DFT results

MACE-MPA-0+D3(BJ) (machine-learned potential) run on ordered Sc0.5In0.25Al0.25N (P2/m, monoclinic), (001) plane strained biaxially by -0.5% finished: mean atomic volume = 10.7 A^3/atom
r²SCAN run on ordered Ge0.625Sn0.375 (Pm, monoclinic) finished: mean atomic volume = 27.2 A^3/atom
GGA-PBEsol run on In3Au2Ag (P3m1, trigonal) finished: mean atomic volume = 20.7 A^3/atom
GGA-PBE run on rhombohedral In2O3 finished: mean atomic volume = 13.2 A^3/atom [experiment: volume = 12.61 Å³/atom (diffraction)]
PET-OMat-S (machine-learned potential) run on chalcopyrite SnCdAs2 finished: mean atomic volume = 29.6 A^3/atom
GGA-PBEsol run on LaGe3 (Pm-3m, cubic) finished: mean atomic volume = 21.0 A^3/atom
rev-vdW-DF2 run on ordered W0.25Mo0.75Te2 (Pmm2, orthorhombic), uniaxially strained by +1% along [001] finished: mean atomic volume = 25.5 A^3/atom
GGA-PBE run on SiO2 (C2/c) finished: mean atomic volume = 15.6 A^3/atom [experiment: volume = 17.22 Å³/atom (diffraction)]
MACE-MPA-0 (machine-learned potential) run on PbSnSeTe (P4/mmm) finished: mean atomic volume = 31.8 A^3/atom
PBE+D3(BJ) run on NiAs-type MoN finished: mean atomic volume = 9.8 A^3/atom [experiment: MoN (P63mc): volume = 10.01 Å³/atom (diffraction)]
GGA-PBEsol run on rock-salt LiCl, (001) plane strained biaxially by +2% finished: mean atomic volume = 16.7 A^3/atom [experiment: unstrained LiCl (Fm-3m): volume = 17.00 Å³/atom (diffraction)]
r²SCAN run on Sn8PtPd (C222, orthorhombic), uniaxially strained by -1.5% along [100] finished: mean atomic volume = 24.0 A^3/atom